At the DFT-r2SCAN level, GaBa₃N₃ [P6₃/m] shows a formation energy of -0.70 eV per atom.

At the DFT-PBEsol level, Th6N5F [C2/m] shows a volume of 16.7 Å³ per atom.

At the DFT-r2SCAN level, BaPbAl4O2(BO3)4 [P21/m] shows a volume of 12.6 Å³ per atom.

At the DFT-r2SCAN level, Co₂₇Mn₂₆Lu [Pm3̄m] shows a density of 8.42 g/cm³, an energy above competing phases of 89 meV/atom, a cohesive energy of 4.10 eV/atom and a states at Fermi level of 0.76 per eV per atom.

According to r2SCAN+rVV10, In₄GeTe₄ [I4̄] has a formation energy of -0.37 eV per atom.

At the r2SCANh level, CrSc₃O₆ [R3̄] (remark: the magnetic order is undecided) shows a magnetic moment of 0.00 μB per atom.

At the r2SCANh level, Sr23ThPoTe7O48 [P-1] shows a formation energy of -2.56 eV per atom.

According to r2SCAN+rVV10, a neutral Se vacancy in K4Hg2PoSe [I41/amd] (Se-rich) has a formation energy of 3.90 eV.

Measurements on VAs (Pnma) find a density of 6.28 g/cm³. According to DFT-PBEsol, VAs [P6₃/mmc] has a density of 7.16 g/cm³, an energy above competing phases of 34 meV/atom and a states at Fermi level of 0.67 per eV per atom.

According to r2SCAN+U+rVV10, Ni₇K₂O₁₄ [R3̄] has a calculated least direct gap of 0.75 eV.

Experiment gives ZrSiSe (P4/nmm) a volume of 18.30 Å³/atom (diffraction). At the DFT-r2SCAN level, ZrSiSe [P4/nmm] shows a volume of 18.8 Å³ per atom.

At the the study of a defect (r2SCAN, against HSE06's band edges, with one trapped carrier's self-interaction removed) level, Mg-site Li (Li_{Mg}) in CdMg₄Te₅ [I4̄] shows a defect's formation energy in mid-gap, under the growth that favours it of 0.15 eV.